Within PET-OMat-S+D3(BJ) (machine-learned potential), HfO2 (P4_2/nmc, no. 137) (at 6 GPa) (remark: without LO-TO splitting) is found to have an ω_max(Γ) of 686 1/cm. As measured, HfO2 (monoclinic, P21/c) at ambient pressure has a highest zone-centre phonon of 774 cm⁻¹ (highest Raman-active mode, Raman spectroscopy).
rock-salt ZnO was studied in MACE-MPA-0 (machine-learned potential), where its heat of formation equals -1.4 eV atom⁻¹. In the lab, ZnO (zincite, P63mc) shows a formation enthalpy of -348.28 kJ/mol (298 K).
Within optB88-vdW, TiSnS2Se2 (P2/m) is found to have a volume of 23 Å^3/atom.
KNbO3 (Pm-3m, no. 221) (-2.4% uniaxial strain along [111], other dimensions held) was studied in GGA-PBEsol (remark: doubtful: the result may have an error that comes from the set-up or the analysis), where its m_e* equals 0.38 m₀.
Within GFN1-xTB (tight binding), InGaN2 (P3m1, no. 156) (-4.5% uniaxial strain along [1-100], other dimensions held) is found to have a strain-induced change in total energy of 13.65 meV/atom and an axial stress under uniaxial loading (tensile positive) of -6.733 GPa.
Co2Cu2As (P2, no. 3) was studied in GGA-PBE, where its heat of formation equals 0.2 eV atom⁻¹.
NbWMo2Se8 (Pmm2) was studied in LDA (remark: doubtful), where its N(E) within ~0.4 eV of E_F equals 0.282 states/eV per atom.
RbSn2AsBr2 (P-6m2, no. 187) was studied in GGA-PBEsol, where its softest optical mode frequency at q = 0 (negative if unstable) equals 43.38 1/cm.
Within GGA-PBE, Ga2AlN3 (R3, no. 146) (-1.2% biaxial strain in the (0001) plane) is found to have a calculated direct gap E_g,dir of 2.461 eV. Experiment gives Ga2AlN3 (alloy, P63mc) a band gap of 4.09 eV (film, photoluminescence peak).
Within r²SCAN, a sheet of PtZrTiS6 (+1.5% biaxial strain in its plane) is found to have an electron affinity χ of 5.3 eV.
Within LAK, a free-standing 2D crystal of WS2 (+2% biaxial strain in its plane) is found to have a vacuum work function of 6.0 eV.
wurtzite MgO (P63mc) (+1.6% uniaxial strain along [0001]) was studied in r²SCAN, where its softest optical mode frequency at q = 0 (negative if unstable) equals 189.3 1/cm.
Within GGA-PBE, beta-Ga2Se3 (Cc) is found to have a lattice constant a of 6.810 Å, a unit cell dimension b of 11.98 Å, a c lattice constant of 6.774 Å, a density of 4.773 g/cc, an avg. NN distance r_NN of 2.425 Å and a conventional unit cell angle β of 108.6 degrees. Experiment gives it a = 6.661, b = 11.652, c = 6.649 Å (X-ray powder diffraction, on the paper's own axes).
TiMoN (P3m1, no. 156) was studied in GGA-PBEsol, where its Debye temperature from elastic constants equals 616.7 K.
Within PET-OMat-S (machine-learned potential), alpha-Fe (started as Fmmm) is found to have a G_VRH of 81.78 GPa, a polycrystalline Young's modulus (Hill) of 200.8 GPa, a single-crystal elastic constant C11 of 204.1 GPa, a single-crystal elastic constant C12 of 82.03 GPa, a single-crystal elastic constant C44 of 99.46 GPa and a total energy with respect to the body-centered cubic phase of -0.99 meV/atom. When it is measured, the shear modulus is 80 GPa (99.9+% purity), the Young's modulus is 200 GPa (bcc, 298 K), the C11 is 226 GPa (α, 298 K), the C12 is 146.5 GPa (bcc) and the C44 is 116 GPa (α (ferrite), single crystal).
MnFeTi4O8 (F-43m, no. 216) (+2% biaxial strain in the (001) plane, other dimensions held) was studied in GGA-PBEsol, where its N(E) within ~0.4 eV of E_F equals 0.639 states/eV per atom, its spin polarisation of the electronic states near the Fermi level equals -49.82 %, its highest spin magnetic moment among all atomic sites equals 4.213 μB and its mean in-plane normal stress in the tension-positive convention equals 7.270 GPa.
In2BN3 (P3m1, no. 156) was studied in SCAN, where its calculated direct gap E_g,dir equals 0.485 eV.
Within WC, BiOF (R-3m, no. 166) (remark: doubtful: it includes the strain energy of another functional's geometry) is found to have a heat of formation of -1.8 eV atom⁻¹.
Within rev-vdW-DF2, NiAsSe3 (C2/m, no. 12) (-1.2% biaxial strain in the (001) plane) is found to have a calculated band-gap energy of 0.0 eV.
Within LDA, LiFeS2 (P-3m1, no. 164) (+3.6% shear strain between [0001] and [1-100]) is found to have an avg. NN distance r_NN of 2.297 Å, a shortest bond length from Fe to its first coordination sphere of 2.238 Å and a maximum first-shell Fe–neighbour separation r_max of 2.256 Å.
Within GGA-PBEsol, HfZrSi2 (Pmn21) is found to have a volume of 17 Å^3/atom.
Within GGA-PBE, V6PtSi (Pm-3, no. 200) (-0.75% biaxial strain in the (001) plane) (remark: without LO-TO splitting) is found to have an ω_max(Γ) of 328 1/cm.
RuPtPd4Si6 (I-42m, no. 121) was studied in PET-OMat-S (machine-learned potential), where its volume equals 16 Å^3/atom.
Within revPBE, ZrTi3Si2Ge2 (Pm, no. 6) is found to have a N(E) within ~0.2 eV of E_F of 0.319 states/eV per atom.